When Ru2GeSi (space group P4/mmm) is calculated with r2SCAN (remark: without LO-TO splitting), the highest-frequency Γ mode without LO–TO splitting is 403 1/cm.
When YScInN3 (space group P3m1) is calculated with PBEsol (remark: without LO-TO splitting), the highest-frequency Γ mode without LO–TO splitting is 587 1/cm.
We ran PBEsol on alpha-tantalum hemicarbide (space group P-3m1) (-1.2% (0001) biaxial strain) (remark: without LO-TO splitting) and found that its highest-frequency Γ mode without LO–TO splitting is 683 1/cm.
We ran MACE-MPA-0 (machine-learned potential) on AlB2N2P (space group P3m1) (remark: without LO-TO splitting) and found that its highest-frequency Γ mode without LO–TO splitting is 995 1/cm.
When tin aluminum carbide (SnAl2C2) (space group P-3m1) is calculated with SevenNet-l3i5 (machine-learned potential) (remark: without LO-TO splitting), the highest-frequency Γ mode without LO–TO splitting is 645 1/cm.
We ran PBEsol on W2BSi (space group P-6m2) (remark: without LO-TO splitting) and found that its highest-frequency Γ mode without LO–TO splitting is 699 1/cm.
When lithium fluoride is calculated with PBEsol (remark: without LO-TO splitting), the highest-frequency Γ mode without LO–TO splitting is 315 1/cm. As measured, it has a highest zone-centre phonon of 305.2 cm⁻¹.
We ran PET-OMAD-S (machine-learned potential) on TaWMo2 intermetallic (space group Fm-3m) (remark: without LO-TO splitting) and found that its highest-frequency Γ mode without LO–TO splitting is 232 1/cm.
We ran GFN1-xTB (tight binding) on 2H-silicon carbide (space group P63mc) (-0.75% (10-10) biaxial strain) (remark: without LO-TO splitting) and found that its highest-frequency Γ mode without LO–TO splitting is 730 1/cm. Experiment gives unstrained SiC (3-layer polytype, F-43m) a highest zone-centre phonon of 795 cm⁻¹ (Raman).
When LiRhAl2 intermetallic (space group Fm-3m) is calculated with PET-OMAD-S (machine-learned potential) (remark: without LO-TO splitting), the highest-frequency Γ mode without LO–TO splitting is 446 1/cm.
We ran PBEsol on WMoIrCu intermetallic (space group Pmm2) (remark: without LO-TO splitting) and found that its highest-frequency Γ mode without LO–TO splitting is 244 1/cm.
When silicon disulfide (space group P3221) is calculated with PET-OMAD-S (machine-learned potential) (remark: without LO-TO splitting), the highest-frequency Γ mode without LO–TO splitting is 537 1/cm. When SiS2 (bulk chain structure of edge-sharing tetrahedra, Ibam) is measured, the highest zone-centre phonon is 630 cm⁻¹ (Raman).